* ordered AlAs0.5P0.25Sb0.25 in #8: PBEsol0 computed band-gap energy 2.11 eV
* ordered GeS0.25Se0.5Te0.25, 2D slab: HSE06@PBE computed band-gap energy 1.47 eV
* 3R-WS2, 2D slab, layer count 2: r²SCAN+rVV10 computed band-gap energy 1.49 eV; vs measured: WS2 (R3m): optical gap 2.12 eV (nanostructure, 1 layer, 12 K, reflection contrast)
* (100)-oriented ordered Mg0.6Zn0.4O surface in #12, 13.1 Å slab: DFT (PBE) computed band-gap energy 0.00 eV
* AlB2-type TiB2 in #191: RPBE computed band-gap energy 0.00 eV; vs measured: band gap 0 eV (a metal, no gap)
* ordered In0.375Ga0.375Al0.25P in #5: DFT (PBEsol) computed band-gap energy 1.30 eV
* alpha-CsCl in #221: revPBE computed band-gap energy 5.51 eV; vs measured: band gap 8.2 eV
* ScAlN2 in Pmn21: DFT (PBEsol) computed band-gap energy 1.23 eV
* (100)-oriented theta-Al2O3 surface in #12, 11.6 Å slab: HSE06@PBE computed band-gap energy 6.09 eV; vs measured: bulk Al2O3 (θ, C2/m): band gap 7.4 eV
* Zn2PBr in #156: HSE06 hybrid DFT computed band-gap energy 0.76 eV
* HfSnTe3S in #6: PBE+D3(BJ) computed band-gap energy 0.00 eV
* Sn2Ge2Se7O, 2D slab: DFT (PBE) computed band-gap energy 0.00 eV
* HfSnS2Te2 in #6, 2D slab, thickness 1 layer: PBE+D3(BJ) computed band-gap energy 0.00 eV
* YScNb2O8 (yttrium scandium niobium oxide) in #3: HSE06 hybrid DFT computed band-gap energy 5.17 eV
* InGa2Al3P6 (indium gallium aluminum phosphide) in #8: HSE06@PBE computed band-gap energy 2.21 eV
* HfSiN2O in #8: r2SCAN meta-GGA computed band-gap energy 3.55 eV
* BaPb in P21/m: r2SCAN meta-GGA computed band-gap energy 0.00 eV
* ordered TaAs0.25P0.75 in #8: LAK computed band-gap energy 0.00 eV
* Cd2SeS in Cm: HSE06@PBE computed band-gap energy 1.54 eV
* CoPt2Ni intermetallic in #47, (110) surface, 8.6 Å slab: PW91 computed band-gap energy 0.00 eV
* 2H delafossite GaCuO2: HSE06+D3(BJ) computed band-gap energy 2.22 eV; vs measured: GaCuO2 (delafossite): optical gap 3.6 eV (direct absorption edge)
* (110)-oriented chalcopyrite GaP0.5As0.5 surface, 9.8 Å slab: r2SCAN meta-GGA computed band-gap energy 1.09 eV; vs measured: bulk GaP0.5As0.5 (alloy, F-43m): band gap 2.05 eV
* (001)-oriented wolframite-type ScTaO4 surface, 7.7 Å slab: DFT (PBEsol) computed band-gap energy 2.93 eV
* PtSTe, sheet: DFT (PBEsol) computed band-gap energy 0.84 eV
* (100)-oriented PNbS4 surface in #82, 14.1 Å slab: HSE06 hybrid DFT (remark: doubtful: the cells may differ in a second way, such as a distortion that only some of them made, so their differences needn't come from the stated change) computed band-gap energy 0.00 eV
* Sr2MgH6 (strontium magnesium hydride) in #164, (10-10) surface, 18.7 Å slab: PBE+D3(BJ) computed band-gap energy 1.66 eV
* ordered PbSe0.2Te0.8 in #166: HSEsol computed band-gap energy 0.92 eV
* 2H-LaBr2 in #194, 2D slab, thickness 1 layer: DFT (PBEsol) computed band-gap energy 0.00 eV
* ordered Ga0.4Al0.6P0.4As0.6 in #44: TPSS computed band-gap energy 1.47 eV
* γ-Y2Si2O7 in P21/c, (010) surface, 16.2 Å film: HSE06@PBE computed band-gap energy 5.90 eV
* LaY3Se4 (lanthanum yttrium selenide) in #221: vdW-DF computed band-gap energy 0.00 eV
* NiGe, (001) film, about 12 Å thick, with Si for the outermost Ge: DFT-LDA computed band-gap energy 0.00 eV